First-principles data

Crystal	Symmetry	System	Theory	Remark	Result	expt.
Bi$_3$Sc$_4$Se	#65	ordered, space group Immm, 42% unlike pairs	r²SCAN	-	electronic DOS in a window of about ±0.4 eV centered on the Fermi energy 0.398 states/eV per atom; energy relative to the ordered Cmmm structure -0.015 meV atom⁻¹	-
ZnGe$_2$O$_5$	#2	-	GGA-PBEsol	-	cell volume per atom 10.5 Å^3/atom	-
Hf5N4	I4/m	-3.6% biaxial strain in the (110) plane	mBEEF	doubtful: the k-mesh, or the interpolation on it, may be too coarse	electronic DOS in a window of about ±0.2 eV centered on the Fermi energy 0.420 states/eV per atom	-
CdRbCl$_2$Br	#123	-	GGA-PBEsol	-	calculated band gap 1.27 eV	-
ordered Cd$_{0.75}$Hg$_{0.25}$Te	#7	-	Stillinger-Weber (force field)	-	energy relative to the ordered I$\bar{4}$2m structure 0.006 meV atom⁻¹	-
SiP	#164	-	vdW-DF-cx	-	calculated band gap 0.00 eV	SiP (Cmc21): band gap 1.71 eV
B$_4$SbAsP$_2$	#6	+4.5% shear, axes [010] and [001]	HSE	-	electron effective mass 0.30 m₀	-
ZnCo$_2$Er$_3$	#123	-	GGA-PBEsol	-	heat of formation -0.20 eV/atom	-